Computed values

1. rubidium hafnium telluride (Rb4HfTe4) in I-42m: DFT (LDA) theoretical largest gap near E_F 2.245 eV, theoretical energy gap between occupied and unoccupied states 2.245 eV
2. SrFeO6I in P312, neutral I(i), supercell of 27 atoms: r2SCANh (remark: not the ground state) theoretical largest gap near E_F 1.229 eV, theoretical energy gap between occupied and unoccupied states 0.495 eV, net magnetic moment of the simulation cell (spin only) 14 Bohr magnetons, largest single-site spin moment (m_max) 4.083 Bohr magnetons
3. NaMn3O6 in C2/m, F substituting for O (site 1 of 2), 1 in 18: r2SCAN+rVV10 (remark: doubtful: the cells may differ in a second way, such as a distortion that only some of them made, so their differences needn't come from the stated change) theoretical largest gap near E_F 0.973 eV
4. SnGe2N4 in I-42d, Bi(Sn), substituted fraction x = 1/4: HISS theoretical largest gap near E_F 0.971 eV, theoretical energy gap between occupied and unoccupied states 0.856 eV, net magnetic moment of the simulation cell (spin only) 1 Bohr magnetons, largest single-site spin moment (m_max) 0.177 Bohr magnetons
5. Hg3Zn2SeTe4 in Imm2, neutral V(Hg) (site 3 of 3), supercell of 30 atoms: hybrid DFT (HSE06) theoretical largest gap near E_F 0.736 eV, theoretical energy gap between occupied and unoccupied states 0.000 eV
6. MgZrTiO5 in Cmc21, N substituting for O (site 5 of 5), 5% N: hybrid DFT (HSE06) theoretical largest gap near E_F 2.422 eV, theoretical energy gap between occupied and unoccupied states 2.422 eV, net magnetic moment of the simulation cell (spin only) 1 Bohr magnetons, largest single-site spin moment (m_max) 0.668 Bohr magnetons
7. Mo4SSe5Te2 in P3m1: HSE06+D3(BJ) theoretical largest gap near E_F 0.895 eV, theoretical energy gap between occupied and unoccupied states 0.895 eV
8. α′-gallium(III) sulfide in Cc: LAK theoretical largest gap near E_F 2.537 eV, theoretical energy gap between occupied and unoccupied states 2.537 eV [experimental value: band gap = 2.8 eV]
9. h-tungsten(VI) oxide in P6/mmm: HISS theoretical largest gap near E_F 2.356 eV, theoretical energy gap between occupied and unoccupied states 2.356 eV [experimental value: WO3 (P6/mmm): band gap = 2.81 eV (nanostructure, UV-vis diffuse reflectance)]
10. magnesium scandium hafnium nitride (MgSc6HfN8) in C2/m, neutral V(Sc) (site 1 of 3), supercell of 48 atoms: hybrid DFT (HSE06) theoretical largest gap near E_F 1.541 eV, theoretical energy gap between occupied and unoccupied states 0.000 eV
11. strontium orthogermanate in Ama2: TASK theoretical largest gap near E_F 5.447 eV, theoretical energy gap between occupied and unoccupied states 5.447 eV
12. cadmium mercury zinc sulfide (Cd4HgZnS6) in P3m1, neutral Hg(S) (site 5 of 6), supercell of 36 atoms: PBE0 (remark: doubtful: the moment doesn't fit the electron count, so bands are partly filled on this k-mesh) theoretical largest gap near E_F 0.949 eV, theoretical energy gap between occupied and unoccupied states 0.000 eV, net magnetic moment of the simulation cell (spin only) 1.5 Bohr magnetons, largest single-site spin moment (m_max) 0.170 Bohr magnetons
13. Cu3PSSe3 in Cm: M06-2X theoretical largest gap near E_F 3.678 eV, theoretical energy gap between occupied and unoccupied states 3.678 eV
14. orthorhombic perovskite scandium aluminate: evGW@r2SCAN theoretical largest gap near E_F 8.221 eV, theoretical energy gap between occupied and unoccupied states 8.221 eV
15. indium gallium aluminum nitride (InGaAl2N4) in Pm, neutral V(Al) (site 3 of 4), supercell of 32 atoms: DFT-PBEsol (remark: doubtful: the cell, or its vacuum, may be too small for this result) theoretical largest gap near E_F 1.167 eV, theoretical energy gap between occupied and unoccupied states 0.245 eV
16. Cs2PoCl2Br4 in I4/mmm, Bi substituting for Po, 1 in 4: r2SCANh theoretical largest gap near E_F 2.545 eV, net magnetic moment of the simulation cell (spin only) 1 Bohr magnetons, largest single-site spin moment (m_max) 0.115 Bohr magnetons
17. Al3P2As in P-4m2, Si(Al) (site 4 of 4), substituted fraction x = 1/24: hybrid DFT (HSE06) theoretical largest gap near E_F 2.083 eV, theoretical energy gap between occupied and unoccupied states 0.000 eV
18. Cu2CdGeTe4 in I-42m, Pd substituting for Cu, 1 in 8: hybrid DFT (HSE06) theoretical largest gap near E_F 0.355 eV, theoretical energy gap between occupied and unoccupied states 0.000 eV
19. magnesium zinc oxide (MgZn2O3) in P-3m1: DFT-PBEsol theoretical largest gap near E_F 1.834 eV, theoretical energy gap between occupied and unoccupied states 1.834 eV [experimental value: MgZn2O3 (alloy, P63mc): band gap = 3.99 eV (film, optical transmission)]
20. magnesium zinc sulfide (Mg3Zn4S7) in Cm: hybrid DFT (HSE06) theoretical largest gap near E_F 3.753 eV, theoretical energy gap between occupied and unoccupied states 3.753 eV
21. indium gallium phosphide (InGa2P3) in P-4m2, neutral V(In), supercell of 24 atoms: DFT (r2SCAN) (remark: doubtful: the moment doesn't fit the electron count, so bands are partly filled on this k-mesh) theoretical largest gap near E_F 0.810 eV, theoretical energy gap between occupied and unoccupied states 0.000 eV
22. zinc gallium tin nitride (ZnGa2SnN4) in I-4, neutral Zn(Sn), supercell of 40 atoms: optB88-vdW (remark: doubtful: the moment doesn't fit the electron count, so bands are partly filled on this k-mesh) theoretical largest gap near E_F 0.715 eV, theoretical energy gap between occupied and unoccupied states 0.000 eV
23. berndtite (tin disulfide) in P-3m1, As(Sn), substituted fraction x = 1/9: hybrid DFT (HSE06) theoretical largest gap near E_F 1.180 eV, theoretical energy gap between occupied and unoccupied states 0.000 eV [experimental value: undoped SnS2 (P-3m1): band gap = 2.34 eV (indirect absorption edge at 5-300 K)]
24. cesium magnesium arsenide (CsMg4As3) in P4/mmm, Ge(As) (8-fold site), substituted fraction x = 1/12: mBJ theoretical largest gap near E_F 1.786 eV, theoretical energy gap between occupied and unoccupied states 0.000 eV